Calculated properties

| Formula | Symmetry | Case | Theory | Remark | Result | expt. |
|---|---|---|---|---|---|---|
| tetragonal HfZrN2O | I4mm | - | PBEsol+U | doubtful | harmonic mean of the directional hole effective masses 0.582 m_0 | - |
| zinc-blende InP | F-43m | +2.4% uniaxial strain along [110] | PBEsol | - | mean atomic volume 25.6 Å^3/atom | unstrained InP (F-43m): volume = 25.27 Å³/atom (diffraction) |
| tetragonal Sr2CaSbBrCl2 | P4/mmm | - | r²SCAN | - | average ε∞ 4.047; isotropically averaged refractive index n(λ → ∞) 2.012 | - |
| orthorhombic Na2CuAs | Cmcm | uniaxial strain ∥ [001]: +1% | PBEsol | without LO-TO splitting | ω_max(Γ) 297 cm^-1 | - |
| monoclinic NaZrAsO5 | C2/c | - | PBEsol | - | bulk elastic modulus 66 GPa | - |
| half-Heusler HfPdSn | F-43m | at a pressure of 0.5 GPa | PBEsol | - | mean atomic volume 20.7 Å^3/atom | HfPdSn (F-43m) at ambient pressure: volume = 20.83 Å³/atom (diffraction) |
| BaSr2Zn | I4/mmm | - | PET-OMat-S (machine-learned potential) | - | lowest zone-center optical phonon frequency (negative if imaginary) 45.31 cm^-1 | - |
| tetragonal AuCoP | P4/nmm | - | r²SCAN | - | mean atomic volume 14.0 Å^3/atom | - |
| orthorhombic ScNiCu | Cmcm | - | PET-OMat-S (machine-learned potential) | - | Hill shear modulus 44.18 GPa; Hill-averaged Young's modulus 117.2 GPa; isotropic Poisson ratio (VRH) 0.327; isotropic aggregate VP 5.228 km s⁻¹; S-wave velocity of the polycrystalline material 2.654 km s⁻¹; elastic Debye temperature θD 361.1 K | - |
| SrZn2SnSi | I4mm | - | PBEsol | - | product of resistivity and electron mean free path along the c direction 37.83 10⁻¹⁶ Ω m² | - |
| trigonal Sc2Ti3N4 | P-3m1 | same cell size and shape as Sc2Hf3N4 | PBEsol+DMFT | - | largest long-lived d-shell local moment in the paramagnetic state 0.185 Bohr magnetons; largest instantaneous d-shell magnetic moment 1.496 Bohr magnetons; quasiparticle mass renormalisation 1.212 | - |
| Si4GeSn3 | P-43m | - | PBEsol | - | mean atomic volume 25.5 Å^3/atom | - |
| trigonal ZrHf2SSe5 | P3m1 | uniaxial strain ∥ [11-20]: -1.5% | r2SCAN0 | - | computed VBM–CBM gap 1.76 eV | - |
| tetragonal TaRu2Sb | P4/mmm | - | r²SCAN | - | ρλ figure of merit for basal-plane transport 15.71 10⁻¹⁶ Ω m²; product of resistivity and electron mean free path along the c direction 5.418 10⁻¹⁶ Ω m² | - |
| cubic ZrVCr4 | F-43m | - | r²SCAN | - | theoretical density 7.090 g/cm³; average nearest-neighbour interatomic distance 2.573 angstrom; unit-cell parameter a 6.897 angstrom; mean nearest-neighbour (NN) distance of zirconium for a coordination number of 16 2.892 angstrom; mean nearest-neighbour (NN) distance of vanadium for a coordination number of 16 2.890 angstrom | - |
| orthorhombic BaCd2CuO4 | Amm2 | - | LDA+U | - | electronic DOS in a window of about ±0.4 eV centered on the Fermi energy 0.257 states/eV per atom | - |